AlB₄CrFe₂ (No. 47); WC; average DOS within approximately ±0.4 eV of the Fermi level: 0.507 states/eV per atom; spin polarization near EF: 3.24 %; highest spin moment of any atom: 1.290 μ_B
Co₅Pd₃(112̄0) slab (No. 156), thickness t = 6.5 Å; LDA; total magnetic moment per atom: 1.22 μB per atom
ordered Si₁.₅Ge₀.₅C(100) slab (No. 31), thickness t = 9.3 Å; PET-OMat-S (machine-learned potential); E_surf: 1.37 J/m2
Ca₂GaIn₃Pt₂ (No. 8), Ta-for-Ca substitution (next to 3 Ga, 7 In and 3 Pt), 1/8 substitution; HSE03; average DOS within approximately ±0.4 eV of the Fermi level: 0.362 states/eV per atom
Au₃MgPd₃(101̄0) slab (No. 176), thickness t = 12.8 Å; WC; workfunction: 4.69 eV
O₈TaTiZr₂ (No. 21); r²SCAN; crystallographic density Dx: 5.507 g/cc; mean nearest-neighbour distance: 2.007 angstrom; lattice parameter a: 5.620 angstrom; b lattice parameter: 10.30 angstrom; unit cell dimension c: 5.615 angstrom; average distance d_avg from Zr to the 6 nearest atoms: 2.090 angstrom
delafossite AgInO2 (R-3m), Sb substituting for In, 1 in 7; HSE06; theoretical largest spacing between adjacent energy levels near the Fermi level: 1.280 eV; theoretical E_LUMO − E_HOMO: 1.280 eV [experimental value: AgInO2 (R-3m): optical gap = 2.1 eV (from a Tauc plot, at an unstated temperature, by diffuse reflectance, on a powder)]
FeIrMn₂ (No. 225); PBEsol; total magnetic moment per atom: 1.75 μB per atom
ordered ZrSe₀.₇₅S₀.₂₅ (No. 107); r²SCAN (remark: doubtful); enthalpy of mixing ΔH_mix from the P4/nmm end members ZrS and ZrSe: 13.80 meV/atom
BaNb₇O₉ (No. 123), Bi-for-Nb substitution (site 3 of 3), 1/14 substitution; r2SCAN-L; average DOS within approximately ±0.4 eV of the Fermi level: 0.281 states/eV per atom
MnSe₄Y₂ (No. 227), neutral Se-site vacancy, 28-atom supercell; PBEsol+DMFT; largest paramagnetic-state d-shell local moment at long times: 4.841 μ_B; largest instantaneous d-shell magnetic moment: 4.858 μ_B
Hg₂Se₄TeZn₃(010) slab (No. 44), thickness t = 4.2 Å; GAM; theoretical bandgap energy: 0.96 eV
Fe₂Ta₅Ti (No. 115); AM05; average DOS within approximately ±0.4 eV of the Fermi level: 0.904 states/eV per atom
MoTa(110) slab (No. 99), thickness t = 6.8 Å; HSE06; theoretical bandgap energy: 0.00 eV
CrCsTe₂ (No. 166); HSE06; directional harmonic mean hole mass ⟨1/mh*⟩⁻¹: 0.346 mₑ; highest spin moment of any atom: 3.531 μ_B
FePd8Cu2 (C2/m); PBEsol+DMFT; largest paramagnetic-state d-shell local moment at long times: 3.057 μ_B; largest instantaneous d-shell magnetic moment: 3.152 μ_B
Al4NP3 (R3m), (11-20) surface, 9.2 Å film; optB88-vdW; ionization energy: 5.65 eV
As₂Mo₉Nb₃S₆Se₁₆ (No. 150), pair in the middle configuration; HISS; average DOS within approximately ±0.4 eV of the Fermi level: 0.311 states/eV per atom
full-Heusler Ni₂SnZr(110) slab, thickness t = 8.8 Å; PBEsol; workfunction: 4.08 eV
MgSSe₅Zn₅ (No. 6), neutral Zn-site vacancy (site 1 of 5), 24-site supercell, all Δμ = 0 relative to the elemental phases; r²SCAN (remark: doubtful: it includes the strain energy of another functional's geometry); formation enthalpy: 3.76 eV
CuNiS₄, two-dimensional crystal; r²SCAN; workfunction: 5.10 eV
Bi₄SbY₅(100) slab (No. 71), thickness t = 8.8 Å; SG4 (remark: doubtful: it includes the strain energy of another functional's geometry); E_surf: 1.05 J/m2
CN₂Nb₂Zr(101̄0) slab (No. 164), thickness t = 8.2 Å; r²SCAN; average DOS within approximately ±0.2 eV of the Fermi level: 0.319 states/eV per atom
AlGeSc(010) slab (No. 63), thickness t = 19.6 Å; MVS; average DOS within approximately ±0.2 eV of the Fermi level: 0.272 states/eV per atom